First-principles data

Mg5PdGa4 (space group P4/mmm)
functional: DFT (r2SCAN)
computed energy band gap: 0.00 eV

FePdF6 (space group R-3)
functional: hybrid DFT (HSE06)
computed energy band gap: 2.08 eV

SrCF (space group C2/m)
functional: hybrid DFT (HSE06)
computed energy band gap: 5.01 eV

Cs2RbMnCl6 (space group I4/mmm)
functional: r²SCAN+U+rVV10
computed energy band gap: 0.51 eV

TlAgSrF6 (space group P4_2nm)
functional: hybrid DFT (HSE06)
computed energy band gap: 2.79 eV

Hf2V2C3 (space group C2/m)
functional: DFT (r2SCAN)
computed energy band gap: 0.00 eV

MgPaF6 (space group I4/m)
functional: hybrid DFT (HSE06)
computed energy band gap: 3.90 eV

Ca2Mn2O7 (space group P-1)
functional: hybrid DFT (HSE06)
computed energy band gap: 3.09 eV

titanium(IV) selenide (space group P6_3/mmc)
functional: r²SCAN+rVV10
computed energy band gap: 0.00 eV
lab value: TiSe2 (1T, normal (undistorted) phase, P-3m1): band gap 0.08 eV (single crystal, ARPES)

C15H17N3O (space group P-1)
functional: hybrid DFT (HSE06)
computed energy band gap: 3.58 eV

V6PtGe (space group Pm-3)
functional: DFT (r2SCAN)
computed energy band gap: 0.00 eV

CdPuF5 (space group C2/c)
functional: hybrid DFT (HSE06)
computed energy band gap: 3.12 eV

Hf3TiPd2 (space group P4mm)
functional: DFT (r2SCAN)
computed energy band gap: 0.00 eV

PbSn3S4 (space group Pm)
functional: hybrid DFT (HSE06)
computed energy band gap: 0.85 eV

Y2MnCoGe2C (space group Cm)
functional: hybrid DFT (HSE06)
computed energy band gap: 0.00 eV

CoNiIr (space group Cmcm)
functional: DFT (r2SCAN)
computed energy band gap: 0.00 eV

C16H20Co3N14O12 (space group P-1)
functional: hybrid DFT (HSE06)
computed energy band gap: 2.72 eV

CeErS3 (space group P2_1/m)
functional: DFT (r2SCAN)
remark: 4f levels left out
computed energy band gap: 0.07 eV
lab value: CeErS3 (Pnma): optical gap 1.3 eV (roughly, at an unstated temperature, by diffuse reflectance)

BaLuSi4N7 (space group P63mc)
functional: DFT (r2SCAN)
computed energy band gap: 3.57 eV

FeAsO2Cl (space group P2_1/m)
functional: hybrid DFT (HSE06)
computed energy band gap: 3.52 eV

Na4ICl3 (space group P2/c)
functional: r²SCAN+rVV10
computed energy band gap: 4.57 eV

K4BiNp3O12 (space group C2/m)
functional: hybrid DFT (HSE06)
computed energy band gap: 2.81 eV

K2Np(PO4)2 (space group P-3)
functional: r²SCAN+U
computed energy band gap: 2.61 eV

TlBiVI6 (space group P312)
functional: hybrid DFT (HSE06)
computed energy band gap: 2.76 eV

CsAgPu2S4 (space group Cmcm)
functional: r²SCAN+rVV10
computed energy band gap: 0.16 eV

La2Ni4AuSb3 (space group P-4m2)
functional: DFT (r2SCAN)
computed energy band gap: 0.00 eV

Hg2SiSe4 (space group I-4)
functional: r²SCAN+rVV10
computed energy band gap: 1.14 eV

EuThV2O8 (space group I-4m2)
functional: DFT (r2SCAN)
computed energy band gap: 0.00 eV

C26H34Br2N2 (space group P-1)
functional: hybrid DFT (HSE06)
computed energy band gap: 4.73 eV

Ta3WTe2S6 (space group Imm2)
functional: r²SCAN+rVV10
computed energy band gap: 0.00 eV

La5RhSe4 (space group I4/mmm)
functional: hybrid DFT (HSE06)
computed energy band gap: 0.00 eV

ZnRuTaO6 (space group P4_2nm)
functional: DFT (r2SCAN)
computed energy band gap: 0.87 eV